Calculated properties

A free-standing 2D crystal of S4 Ta1 W1 (+2.25% uniaxial strain in its plane, at right angles to a shortest lattice vector) was studied in DFT (PBEsol), where its transverse in-plane strain ε_trans equals -0.521 %. Pt3RuSiGe3 (Pm) was studied in PET-OMat-S (machine-learned potential) (remark: without LO-TO splitting), where its ω_max(Γ) equals 361 cm-1. Within HSE06@PBE, SnPtS4 (P3m1) (-1.6% uniaxial strain along [11-20]) (remark: doubtful: the k-points may have missed a band edge, or a crossing of bands) is found to have a theoretical Eg^dir of 2.139 eV. Within DFT (PBEsol), HfTaSi2 (Pmmm) is found to have a ΔEf of -0.41 eV/atom. K3 Nb2 O9 Ta1 (Cmmm, No. 65) (+0.8% biaxial strain in the (001) plane) was studied in DFT (PBEsol), where its E(ε) − E(0) equals 2.143 meV atom⁻¹ and its mean in-plane normal stress in the tension-positive convention equals 3.663 GPa. La2O3 (P-4m2) was studied in PET-OMat-S (machine-learned potential), where its bulk modulus B equals 91 GPa. Experimentally, La2O3 (P-3m1) has a bulk modulus of 102 GPa (powder, high-pressure X-ray diffraction). Nb2 O8 Ta1 V1 (P2/m, No. 10) was studied in DFT (PBE), where its ΔEf equals -2.54 eV/atom. As3 Ga8 P3 Sb2 (Pm, No. 6) (+3.6% shear strain between [001] and [010]) was studied in PBE0@PBE (remark: doubtful: a single step from semilocal orbitals may not be sound here), where its theoretical E_gap equals 1.41 eV. In2GaAlO6 (Cm) (-3% biaxial strain in the (001) plane, other dimensions held) was studied in MACE-MPA-0+D3(BJ) (machine-learned potential), where its E(ε) − E(0) equals 17.96 meV atom⁻¹ and its mean in-plane normal stress in the tension-positive convention equals -8.475 GPa. As2 Mg1 Sn1 (P3m1, No. 156) was studied in DFT (PBE) (remark: without LO-TO splitting), where its ω_max(Γ) equals 309 cm-1. Within SevenNet-l3i5 (machine-learned potential), rock-salt LaSe (Fm-3m) is found to have a V/N of 28.4 A^3/atom. Measurements on it find a volume of 27.82 Å³/atom (diffraction). Within DFT (PBEsol), ZrV3O8 (C2/m) (-3% uniaxial strain along [010], other dimensions held) is found to have an average nearest-neighbor distance of 1.904 angstrom, a shortest Zr–X distance (X in the first shell) of 2.050 angstrom and a distance from Zr to its farthest first-shell neighbor of 2.050 angstrom.